First-principles data

Q: What does PET-OMAD-S (machine-learned potential) give for BiSbTe4 (space group C2/m)?
A: The volume is 31.4 Å³ per atom.

Task: estimate the PET-OMat-S+D3(BJ) (machine-learned potential) result for Sb2SeTe2 (space group R-3m).
Answer: volume 29.9 Å³ per atom

Q: What does DFT (PBEsol) give for cubic Na3SbSe4 (space group I-43m)?
A: The volume is 25.4 Å³ per atom.
When it is measured, the volume is 26.38 Å³/atom (diffraction).

Task: estimate the PET-OMAD-S (machine-learned potential) result for calcium indium arsenide (CaInAs) (space group R3m).
Answer: volume 26.6 Å³ per atom